Simulation summary

| Crystal | Space group | Case | Method | Remark | Volume [Å³ per atom] | expt. |
|---|---|---|---|---|---|---|
| BaWF6 | Fm-3m, #225 | +2% uniaxial deformation along [001] | vdW-DF3-opt1 | - | 23.9 | - |
| Sc3Cu4Si2 | P-62m | - | HSE06 | - | 15.7 | - |
| TaAlAg4 | F-43m | - | r²SCAN+rVV10 | - | 17.5 | - |
| KClF6 | R-3, #148 | +2.25% uniaxial deformation along [11-20] | SevenNet-l3i5 (machine-learned potential) | doubtful | 15.1 | - |
| BaCa2Sb2 | P-3m1, #164 | - | r2SCAN | - | 39.2 | - |
| CaCuZn | Imma, #74 | - | r²SCAN+SOC | - | 18.3 | - |
| SnGe6Si | R3m, #160 | - | GFN1-xTB (tight binding) | - | 25.0 | - |
| Ti2ZnGa3 | R-3m, #166 | - | r2SCAN | - | 15.1 | - |
| anosovite-type tritantalum pentanitride | - | - | HSE06 | - | 12.7 | volume = 12.82 Å³/atom (diffraction) |
| Cs2HgSe2 | I4/mmm, #139 | - | PBEsol | - | 46.2 | Cs2HgSe2 (Pbam): volume = 39.83 Å³/atom (100 K, diffraction) |
| ZrSi5C6 | R3, #146 | - | MS1 | - | 11.2 | - |
| Na3TaO4 (sodium orthotantalate) | C2/m, #12 | - | BLYP | - | 12.6 | - |